Simulation summary

[r2SCAN] Zr5Sn3 (space group No. 193): formation energy = -0.63 eV/atom; vs expt.: formation enthalpy -0.7379 eV/atom (direct synthesis calorimetry)
[r2SCAN] Rh2Si (space group No. 189): formation energy = -0.68 eV/atom
[r²SCAN+D4] gallaborane (GaH2(BH4)) (space group No. 4): formation energy = 0.03 eV/atom
[r2SCAN] CdSeS (space group No. 198): formation energy = -0.47 eV/atom
[r²SCAN+rVV10] K2MgSiS4 (space group I-4): formation energy = -1.36 eV/atom
[r²SCAN+rVV10] CdAl2Te4 (space group No. 23): formation energy = -0.48 eV/atom
[HSE06+D3] SnP2SeS5 (space group No. 1): formation energy = -0.33 eV/atom
[r2SCAN] SmAg4In (space group No. 160): formation energy = -0.23 eV/atom
[r2SCAN] CuMnO3 (space group No. 204): formation energy = -1.16 eV/atom
[PBE] UZr2Nb2 (space group R-3m): formation energy = 0.14 eV/atom
[r2SCAN] Ni3ZnB (space group No. 221): formation energy = -0.13 eV/atom
[PBE] KCr2Cl5 (space group P4/mmm): formation energy = -1.24 eV/atom